First-principles data

When TlNiF6 (space group R-3) is calculated with rMS-RPBEl, the density of states within about 0.2 eV of the Fermi level is 0.346 states/eV per atom, the spin polarisation near the Fermi level is 100 % and the largest spin moment on one atom is 0.882 μB.
We ran r²SCAN on Li4Ge4As3P (space group No. 160) and found that its energy of formation is -0.35 eV per atom.
When Y3Ru2Ni (space group No. 123) (under biaxial strain of -1% in the (110) plane) is calculated with r²SCAN (remark: doubtful), the density of states within about 0.2 eV of the Fermi level is 0.406 states/eV per atom.
We ran r2SCAN+rVV10 on SnBr2 (space group C2/m) and found that its volume is 31.2 Å³ per atom.
We ran optB86b-vdW on CaMn2Bi2 (space group No. 139) (under 0.5 GPa) and found that its density of states within about 0.2 eV of the Fermi level is 0.303 states/eV per atom and its largest spin moment on one atom is 3.558 μB. In the lab, CaMn2Bi2 (trigonal CaAl2Si2-type, P-3m1) at ambient pressure shows an ordered moment of 3.85 μB (for Mn, neutron diffraction).
When MoCr7 (space group No. 139) (under biaxial strain of -2% in the (001) plane) is calculated with r²SCAN, the calculated band gap is 0.00 eV.
When LaSiAl3 (space group I4mm) is calculated with PBEsol+D3(BJ), the density of states within about 0.2 eV of the Fermi level is 0.409 states/eV per atom.
When CsRbGeCl4 (space group No. 107) ([110] axis strained uniaxially by +2%) is calculated with DFT-LDA, the energy relative to the unstrained cell is 0.823 meV/atom and the uniaxial stress, positive in tension is 0.471 GPa.
We ran HSE on MoTiSiGe3 (space group C2) (-1.5% biaxial strain in the (010) plane) and found that its volume is 14.7 Å³ per atom.
When Fr2BaCl4 (space group No. 139) is calculated with HISS, the volume is 45.2 Å³ per atom.
We ran r2SCAN+rVV10 on Hf4Al2CF (space group No. 164) (remark: doubtful: it includes the strain energy of another functional's geometry) and found that its energy of formation is -0.86 eV per atom.
We ran GGA-PBEsol on LuSbO2 (space group No. 12) and found that its density of states within about 0.4 eV of the Fermi level is 0.188 states/eV per atom and its highest zone-centre vibration of the computed cell is 564.5 cm⁻¹.
When wolframite-type ScNbO4 (space group P2/c) (+1% biaxial strain in the (001) plane) is calculated with r²SCAN (remark: without LO-TO splitting), the top optical phonon is 810 cm⁻¹.
When CdHgZn3S5 (space group No. 44) is calculated with r²SCAN, the hole mass (harmonic mean over directions) is 0.367 m_e.
When Pd2CuIn (space group No. 123) is calculated with DFT-LDA, the volume is 14.6 Å³ per atom.
We ran HSE on PdAgO2 (space group Pmmm) (+2% biaxial strain in the (001) plane) and found that its density of states within about 0.2 eV of the Fermi level is 0.201 states/eV per atom, its mean Fermi velocity is 5.117 10⁵ m/s, its energy relative to the unstrained cell is 6.289 meV/atom and its mean in-plane stress, positive in tension is 3.698 GPa.
When Cr2Co (space group No. 227) is calculated with r2SCAN+rVV10, the volume is 11.1 Å³ per atom.
We ran DFT-LDA on B2Al2NAs3 (space group No. 5) and found that its calculated band gap is 0.00 eV.
We ran HSE on Ir6Zn3ZrAl2 (space group No. 71) (under biaxial strain of -0.75% in the (100) plane) and found that its density of states within about 0.4 eV of the Fermi level is 0.175 states/eV per atom, its energy relative to the unstrained cell is 2.226 meV/atom and its mean in-plane stress, positive in tension is -3.494 GPa.
When chalcopyrite ZnGeN2 (under biaxial strain of -0.5% in the (001) plane) is calculated with r²SCAN, the lattice constant a is 4.535 Å, the lattice constant c is 8.803 Å, the density is 6.092 g/cm³, the mean distance to the nearest neighbour is 1.906 Å, the shortest distance from N to its first shell of neighbours is 1.864 Å and the longest distance from N to its first shell of neighbours is 2.032 Å.
When RbKPdBr4 (space group No. 47) is calculated with HSE, the calculated smallest direct gap is 2.726 eV.
When SnPb3SeTe3 (space group R3m) is calculated with PET-OMAD-S (machine-learned potential), the volume is 31.5 Å³ per atom.
We ran GGA-PBEsol on In3B2P2As3 (space group No. 160) and found that its lowest optical phonon at the zone centre (negative if imaginary) is 31.50 cm⁻¹.
When HfV2C (space group No. 65) is calculated with MACE-MPA-0 (machine-learned potential), the energy of formation is -0.34 eV per atom.
When ordered PbS0.2Te0.8 (space group No. 166) is calculated with DFT-LDA, the hole mass (harmonic mean over directions) is 0.114 m_e.
When Al3NAs2 (space group No. 119) is calculated with evGW0@r2SCAN, the calculated smallest direct gap is 1.227 eV.
We ran GGA-PBEsol on LaLuO3 (space group No. 156) (under 6 GPa) and found that its volume is 13.7 Å³ per atom.
We ran GGA-PBEsol on IrCo2AlGa2 (space group No. 107) and found that its volume is 12.2 Å³ per atom.
When rock-salt CdO is calculated with optB88-vdW, the volume is 13.5 Å³ per atom. Experiment gives it a volume of 12.95 Å³/atom (diffraction).
When Zn2HgS3 (space group I212121) is calculated with MACE-MPA-0 (machine-learned potential) (remark: without LO-TO splitting), the top optical phonon is 297 cm⁻¹.
When TiSnO4 (space group No. 65) (in the unit cell of HfSnO4) is calculated with optB86b-vdW+U, the calculated band gap is 1.57 eV.
We ran PET-OMAD-S (machine-learned potential) on InGa3Al3Sb7 (space group No. 160) and found that its shear modulus (Hill average) is 25.81 GPa, its Young's modulus (Hill average) is 65.49 GPa, its elastic constant C11 is 86.15 GPa, its elastic constant C12 is 29.75 GPa, its elastic constant C13 is 24.58 GPa and its elastic constant C33 is 94.88 GPa.